Computed values

Q: What does GGA-PBEsol give for galena (PbS) (+0.75% uniaxial strain along [001])?
A: The cell volume per atom is 25.9 Å³/atom.
Experimentally, unstrained PbS (Fm-3m) has a volume of 25.91 Å³/atom (150 K, diffraction).

Task: estimate the rev-vdW-DF2 result for orthorhombic ordered RuCl2.5Br0.5 in #38.
Answer: cell volume per atom 22.9 Å³/atom